First-principles data

## In5S5Br in Pmn21, at 300 K
r2SCAN meta-GGA results
a-axis lattice thermal conductivity of a single 100 nm grain: 0.94 W/mK
lattice thermal conductivity along the b axis within a single 100 nm grain: 0.38 W/mK
intragranular κ_lat along the c axis (grain size 100 nm): 0.32 W/mK

## TlPO4 in Cmcm, at 300 K
r2SCAN meta-GGA results
phonon thermal conductivity: 3.0 W/mK
isotope-pure lattice thermal conductivity (LTC): 3.0 W/mK
lattice thermal conductivity κL for 100 nm grains: 2.4 W/mK
phononic thermal diffusivity: 1.4 mm²/s
volumetric heat capacity at constant volume: 2.17 MJ/(m³ K)
heat-capacity-weighted anharmonic linewidth (% of frequency): 3.4

## wurtzite magnesium selenide
r2SCAN meta-GGA results
one-dimensional root-mean-square displacement of magnesium at 0 K: 6.1 pm
one-dimensional root-mean-square displacement of magnesium at 300 K: 12.4 pm
one-dimensional root-mean-square displacement of selenium at 0 K: 4.7 pm
one-dimensional root-mean-square displacement of selenium at 300 K: 11.5 pm

## AgTeO4 in P2_1/c, no. 14
PBEsol+U results
remark: without LO-TO splitting
highest Γ-point phonon frequency: 713 1/cm

## pyrargyrite Ag3SbS3 in R3c
r²SCAN+rVV10 results
distance to the convex hull: 15 meV atom⁻¹
cohesion energy: 3.27 eV per atom
density: 5.86 g/cm³
ΔHf (incl. SOC): -0.191 eV per atom
measured: density 5.8506 g/cm³ (pyrargyrite, 299 K, X-ray density), formation enthalpy -141 kJ/mol, or -0.209 eV per atom (at 298 K, by electromotive force measurements)

## magnesium silver antimonide in I-4c2, no. 120
r2SCAN meta-GGA results
stiffness matrix element C11: 102 GPa
stiffness matrix element C12: 34.4 GPa
stiffness matrix element C13: 55.5 GPa
stiffness matrix element C33: 73.3 GPa
stiffness matrix element C44: 36.0 GPa
stiffness matrix element C66: 8.5 GPa

## lanthanum copper sulfide LaCu3S3 in P-31m, no. 162
r2SCAN meta-GGA results
first moment of the normalized lanthanum partial phonon density of states: 116 1/cm
first moment of the normalized copper partial phonon density of states: 104 1/cm
first moment of the normalized sulfur partial phonon density of states: 248 1/cm

## indium molybdenum oxide InMoO4 in P-3m1, no. 164
r²SCAN+U results
highest polar longitudinal optical phonon frequency: 971 1/cm